When the F_i defect in Ge2AsTe6 in C2/c, #15 is calculated with r²SCAN+rVV10, the excess volume of the cell with one added F atom over the pristine cell is 52.7 Å³ and the ΔM_tot of the cell on adding one F atom is 0.00 Bohr magnetons.

We ran the study of a defect (r²SCAN, against HSE06's band edges) on As on Se's site in AgBSe2 in I-42d and found that its mid-gap defect formation energy in the most favourable chemical-potential limit is 0.98 eV.

When intermetallic V6AuAl in Pm-3, #200 is calculated with r2SCAN, the calculated bandgap is 0.00 eV.

We ran r2SCAN on Ho2RuIr3 in P63/mmc and found that its theoretical density is 15.89 g/cm³, its energy above the lowest-energy combination of other phases is -18 meV/atom and its electronic density of states at the Fermi level N(EF) is 0.75 per eV per atom.

When intermetallic Fe5Pt6Ga in Immm, #71 is calculated with r2SCAN, the bulk elastic modulus is 213 GPa.

When the (010) face of BaZnOSe in Cmcm, #63 is calculated with r2SCAN, the surface energy is 0.40 J m-2.

We ran the study of a defect (r²SCAN, against HSE06's band edges) on the Sn_As defect in Be2Si2AsP3 in C2, #5 and found that its mid-gap defect formation energy in the most favourable chemical-potential limit is 1.93 eV and its formation energy of the defect on its preferred site (Fermi level at midgap, most favourable chemical potentials) is 1.93 eV.

We ran r²SCAN+rVV10 on the C_i defect in Y3As2Te in P-3m1, #164 and found that its excess volume of the cell with one added C atom over the pristine cell is 15.2 Å³ and its ΔM_tot of the cell on adding one C atom is 0.00 Bohr magnetons.

We ran r²SCAN+rVV10 on tetradymite-type Sb2Te2Se in R-3m, #166 and found that its vacuum potential step across an isolated monolayer is 0.00 eV.

We ran r2SCAN on Sr7HfN6 in Pbcn and found that its bulk elastic modulus is 54 GPa.

We ran r2SCAN on Pd3CuGa in Cmcm and found that its bulk elastic modulus is 174 GPa.

We ran r2SCAN on Ba2HgO2Cl2 in C2/m, #12 and found that its electron DOS mass is 0.67 m_0, its hole density-of-states effective mass is 11.26 m_0, its minimum energy separation to the next conduction band for states near the CBM is 1.12 eV, its minimum directional electron effective mass is 0.68 m_0, its m*e along the heaviest axis is 0.71 m_0 and its absolute CBM offset between spin channels is 0.00 eV.

We ran HSE06 on Dy2PbTe (dysprosium lead telluride) in I41/amd, #141 (remark: 4f levels left out) and found that its calculated bandgap is 0.00 eV.

We ran r2SCAN on the (101) face of β-Ca3Al2N4 and found that its surface energy is 1.17 J m-2.

We ran RPBE on the (10-10) face of Ti2InN (titanium indium nitride) in P63/mmc, #194 and found that its nitrogen adsorption energy calculated with the RPBE functional is -0.94 eV.

We ran HSE06 on MnSb2Se4 in C2/m, #12 and found that its calculated bandgap is 1.30 eV. As measured, it has a band gap of 0.31 eV (powder, infrared diffuse reflectance).

We ran r2SCAN on CsNd2CuSe4 (cesium neodymium copper selenide) in Cmcm, #63 and found that its volume per atom is 29.2 Å³/atom.

When the (111) surface of Pt6ZnSb in Fm-3m is calculated with PBEsol, the surface energy is 1.49 J m-2.

We ran r²SCAN+rVV10 on the (001) face of Ag4SnSe5 (silver tin selenide) in I4/m, #87 and found that its surface energy is 0.49 J m-2.

When the (112) face of Pb18TiSnO22 (lead titanium tin oxide) in I4, #79 is calculated with r²SCAN+rVV10 (remark: may be polar), the surface energy is 0.61 J m-2.

When Cu2HgGeTeSe3 in Cm, #8 is calculated with r²SCAN+rVV10, the volume per atom is 24.2 Å³/atom.

We ran r²SCAN+rVV10 on GdCl2 in P63/mmc and found that its interlayer sliding barrier is 1.19 meV/Å².

We ran r2SCAN on the (110) face of intermetallic Ti3Pd7 in P4/mmm, #123 and found that its E_vac − EF is 4.47 eV.

We ran the study of adsorption in HSE06 (starting from r²SCAN+rVV10's structures) on the (112) face of MgZnSe2 (magnesium zinc selenide) in P-4m2, #115 and found that its HSE06 ΔE_ads(O) is 1.49 eV, its HSE06 ΔE_ads(S) is 0.64 eV and its ΔΔE_ads(O − S) from HSE06 hybrid DFT is 0.85 eV.

When CeCuSb2 (cerium copper antimonide) in P4/nmm, #129 is calculated with r2SCAN, the enthalpy of formation is -0.78 eV atom⁻¹.

We ran r2SCAN on intermetallic Fe5Ni3 in Cmmm, #65 and found that its enthalpy of formation is -0.05 eV atom⁻¹.

We ran HSE06 on La2BiMn6Rh7O24 in R-3, #148 and found that its enthalpy of formation is -1.62 eV atom⁻¹.

When Sc2Ge2O7 in P21/m, #11 is calculated with r²SCAN+rVV10, the modulus of rigidity (G) is 63 GPa and the modulus of elasticity is 161 GPa.

We ran r2SCAN on intermetallic CaNi3ZnAl in P-6m2, #187 and found that its theoretical density is 5.79 g/cm³, its energy above the lowest-energy combination of other phases is 32 meV/atom, its atomization energy per atom is 3.87 eV atom⁻¹ and its electronic density of states at the Fermi level N(EF) is 0.49 per eV per atom.

When the (02-27) surface of Fe6Co in R-3m is calculated with r2SCAN, the E_vac − EF is 3.73 eV.

When In2Te2S in Imm2 is calculated with HSE06, the calculated direct gap Eg^dir is 1.82 eV and the calculated SOC-corrected band gap is 1.63 eV.

We ran r2SCAN on Sc5Ge2Sb2 in Cmce, #64 and found that its theoretical density is 5.15 g/cm³, its energy above the lowest-energy combination of other phases is -18 meV/atom, its atomization energy per atom is 4.69 eV atom⁻¹ and its electronic density of states at the Fermi level N(EF) is 0.76 per eV per atom.